DFT results

Crystal & Symmetry & Case & experiment & Functional & Remark & Result \\
\hline
SnAlHf6 & Pm-3, cubic & - & - & GGA-PBEsol & - & density of states within about 0.4 eV of the Fermi level 1.080 states/eV per atom \\
Ni3Cu3Ir2 & P2/m, monoclinic & 3 + 3 superlattice & - & PET-OMat-S (machine-learned potential) & - & volume 12.4 Å³ per atom \\
NiPd2TiSi4 & Pm, monoclinic & - & - & rSCAN & doubtful: the average over energy may be far from the value at the Fermi level itself, and can even change the other way & density of states within about 0.4 eV of the Fermi level 0.477 states/eV per atom \\
ordered BTa0.5Nb0.5O4 & I-4m2, tetragonal & 1 + 1 superlattice & - & PBE0@PBE & - & calculated band gap 5.80 eV \\
lead bromide chloride (PbBrCl) & Cmmm, orthorhombic & 1 + 1 superlattice & - & GGA-PBEsol & - & hole mass (harmonic mean over directions) 0.969 m_e \\
Bi2SeTe2 & - & two-dimensional crystal, two layers, turned 180°, Te over Se & - & r²SCAN & doubtful & ionization potential 5.23 eV \\
Ni2Fe & P-6m2, hexagonal & - & - & GGA-PBE & - & energy of formation 0.00 eV per atom \\
ordered LaBr1.5Cl1.5 & P-3, trigonal & 2 + 2 superlattice & - & GGA-PBEsol & - & volume 28.0 Å³ per atom \\
GeSSe & - & sheet, two layers, parallel, Se over Ge & - & HSE03 & doubtful: so small a gap may close between the k-points & calculated band gap 0.09 eV \\
CoZrHfP & P-1, triclinic & 2 + 2 superlattice & - & GGA-PBEsol & - & density of states within about 0.4 eV of the Fermi level 0.792 states/eV per atom \\
NiPdSiGe & Pm, monoclinic & 1 + 1 superlattice & - & GGA-PBE & - & density of states within about 0.4 eV of the Fermi level 0.309 states/eV per atom \\
NiPtCoFe & Pmmm, orthorhombic & - & - & GGA-PBEsol & - & density 12.84 g/cm³; mean distance to the nearest neighbour 2.543 Å; lattice constant a 3.583 Å; lattice constant b 3.609 Å; lattice constant c 3.685 Å; mean distance from Pt to its 12 nearest neighbours 2.564 Å \\
indium(II) sulfide (InS) & - & two-dimensional crystal, two layers, turned 180°, S over In & - & r2SCAN+rVV10 & - & ionization potential 6.40 eV \\
NbYN2Se & P-6m2, hexagonal & - & - & GGA-PBE & doubtful & density of states within about 0.4 eV of the Fermi level 0.108 states/eV per atom \\
silver tantalate (AgTaO3) & R-3c, rhombohedral & - & AgTaO3 (R3c): volume 12.10 Å³/atom (diffraction) & GGA-PBEsol & - & volume 12.0 Å³ per atom \\
MoSTe & - & two-dimensional crystal & - & LDA & doubtful & electron affinity 3.54 eV \\
tetragonal WSi2 & I4/mmm & - & bulk modulus 222 GPa & PET-MAD-S 1.6 (machine-learned potential) & - & bulk modulus 204 GPa \\
Cu3NiCo4 & P2, monoclinic & - & - & LDA & - & calculated band gap 0.00 eV \\
ZrSSe & - & sheet, two layers, turned 180°, S over S & - & PET-MAD-S 1.6+D3(BJ) (machine-learned potential) & - & binding energy of the two layers 0.328 J/m² \\
NbTiSiGe & Pmm2, orthorhombic & - & - & PET-OMat-S (machine-learned potential) & doubtful: it relaxed to a cell whose proportions differ from the given one's by over 8% & volume 16.2 Å³ per atom \\
InSbSe2Te & - & two-dimensional crystal & - & PBE+D4+SOC & doubtful: it includes the strain energy of another functional's geometry & energy of formation -0.26 eV per atom \\
ordered Zn0.5Hg0.5S & P3m1, trigonal & - & - & GGA-PBEsol & - & density 6.165 g/cm³; mean distance to the nearest neighbour 2.378 Å; lattice constant a 3.948 Å; lattice constant c 6.587 Å; mean distance from Zn to its 4 nearest neighbours 2.364 Å \\
AlIn2As2Sb & P3m1, trigonal & - & - & r²SCAN & - & volume 28.8 Å³ per atom \\
PbCl2 & Fm-3m & - & PbCl2 (Pnma): formation enthalpy -359.4 kJ/mol (298 K) & revPBE & - & energy of formation -1.11 eV per atom \\
lithium tetraselenophosphate (Li3PSe4) & I-42m, tetragonal & - & - & mBJ & doubtful & mean electron mass 1.45 electron masses \\
ordered PbSnSTe0.5Se0.5 & Pmm2, orthorhombic & 1 + 1 superlattice & - & SCAN & doubtful: it includes the strain energy of another functional's geometry & energy of formation -0.40 eV per atom \\
NiFeB2 & P2_1/c, monoclinic & 2 + 2 superlattice & - & GGA-PBEsol & - & volume 7.7 Å³ per atom \\
Cd3Zn3S2Se2Te2 & Pc, monoclinic & 2 + 2 superlattice & - & revPBE & doubtful: it includes the strain energy of another functional's geometry & energy of formation -0.58 eV per atom \\
ordered In0.5Ga0.5Te & - & two-dimensional crystal, two layers, turned 180°, Te over Te & - & PET-MAD-S 1.6+D3(BJ) (machine-learned potential) & - & binding energy of the two layers 0.152 J/m² \\
PtNi2Si & Pmm2, orthorhombic & - & - & PET-OMat-S (machine-learned potential) & - & elastic Debye temperature 258.5 K \\
BiSbSe3 & - & two-dimensional crystal & - & r2SCAN+rVV10 & - & calculated band gap 0.96 eV \\
WSeTe & - & sheet, two layers, parallel, Se over a hollow & - & RPBE & doubtful & ionization potential 3.78 eV \\